orthorhombic ordered AlP$_{0.75}$Sb$_{0.25}$ [#25] by PBEsol0 => computed electronic band gap 1.86 eV
hexagonal HfSiC$_2$ [#186], (11-20) surface plane, film 8.3 angstroms in thickness by HSE06@PBE => computed electronic band gap 1.83 eV
rhombohedral ordered In$_{0.25}$Ga$_{0.75}$Sb [#160] by r2SCAN => computed electronic band gap 0.00 eV; vs lab value: In0.25Ga0.75Sb (alloy, F-43m): band gap 0.5 eV (polycrystal, 300 K, electrical and optical)
monoclinic ordered BiSbTe$_{2.5}$Se$_{0.5}$ [#8], (0 1 0) surface plane, film 6.4 angstroms in thickness by LDA => computed electronic band gap 0.41 eV
Ga3Al2Sb5 [Cm] by r2SCAN+D3(BJ) => computed electronic band gap 0.71 eV; vs lab value: Al0.4Ga0.6Sb (alloy, F-43m): band gap 1.16 eV (300 K, cast ingot, p-type 8.6e17 to 2.8e18 cm-3, optical)
hexagonal CaReH$_9$ [#194] by PBE => computed electronic band gap 3.27 eV
WGeSi, (110) film, about 12 Å thick, with Ta for the outermost Ge by PBE => computed electronic band gap 0.00 eV
monoclinic ordered GeS$_{0.5}$Se$_{0.5}$ [#11], isolated sheet, 3-layer by LDA => computed electronic band gap 1.04 eV; vs lab value: bulk GeS0.5Se0.5 (alloy, Pnma): band gap 1.38 eV (polarised absorption and photoreflectance)
antimony triiodide (SbI$_3$), isolated sheet by PBE0@PBE => computed electronic band gap 3.51 eV
monoclinic MgPb$_4$SnS$_6$ [#10] by PBEsol (remark: doubtful: the gap is so narrow that the bands may be crossed or inverted) => computed electronic band gap 0.04 eV
rhombohedral potassium bismuthate (KBiO$_3$) [#148] by HSE06@PBE => computed electronic band gap 2.38 eV; vs lab value: KBiO3 (phase not stated): band gap 2.04 eV
orthorhombic InGa$_2$P$_3$ [#44], (0 1 0) surface plane, film 11.8 angstroms in thickness by HSE06@PBE (remark: doubtful: the k-points may have missed a band edge, or a crossing of bands) => computed electronic band gap 1.55 eV